Simulation summary

DFT-HSE06 run on AlNbO4 (P21/c), on the lattice of ScNbO4 finished: calculated electronic band gap = 3.09 eV
SCAN+rVV10 run on Nb2Ru3 (I4/mmm, no. 139) finished: calculated electronic band gap = 0.00 eV; vs experiment: Nb2Ru3 (phase not stated): band gap = 0 eV (a metal, no gap)
DFT-HSE06 run on BaSrGe (F-43m, no. 216), fixed BaSrSi cell finished: calculated electronic band gap = 0.56 eV
TPSSh run on GeS2 (P2_1/c, no. 14), fixed SiS2 cell finished: calculated electronic band gap = 3.00 eV; vs experiment: unstrained GeS2 (phase not stated): band gap = 3.4 eV
SCAN0 run on AuLiCuPSe4 (I-4, no. 82), +0.5% strain applied along the [001] axis finished: calculated electronic band gap = 2.33 eV
PBEsol+SOC run on Au2PdZn (P4/mmm) finished: calculated electronic band gap = 0.00 eV
DFT-HSE06 run on orthorhombic WP2, -2% (100) biaxial strain finished: calculated electronic band gap = 0.00 eV; vs experiment: unstrained WP2 (Cmc21): band gap = 0 eV (a metal, no gap)
DFT (LDA) run on NaBiSTe (R3m, no. 160) finished: calculated electronic band gap = 1.30 eV
optPBE-vdW run on InGaTe2I2 (P1) finished: calculated electronic band gap = 0.84 eV
r²SCAN+rVV10+SOC run on BaPbLu4O8 (Amm2), -3% biaxial strain in the (001) plane finished: calculated electronic band gap = 2.90 eV
DFT (LDA) run on NaAuBaTeSe (P2, no. 3), -1.6% strain applied along the [010] axis finished: calculated electronic band gap = 1.80 eV
DFT-HSE06 run on ordered Zn1.5Cd0.5OS (C2, no. 5), +3% (001) biaxial strain, out-of-plane dimension fixed finished: calculated electronic band gap = 1.92 eV
DFT (LDA) run on Mg2Ga2O5 (R3m) finished: calculated electronic band gap = 2.64 eV
DFT-HSE06 run on Be2C3 (Pnnm), +1.2% uniaxial strain along [010] finished: calculated electronic band gap = 1.76 eV
DFT (LDA) run on Sc6InBi2S3 (C2/m) finished: calculated electronic band gap = 0.00 eV
DD-PBE0 run on GaO (Immm, no. 71), +4.5% (001) biaxial strain, out-of-plane dimension fixed finished: calculated electronic band gap = 2.49 eV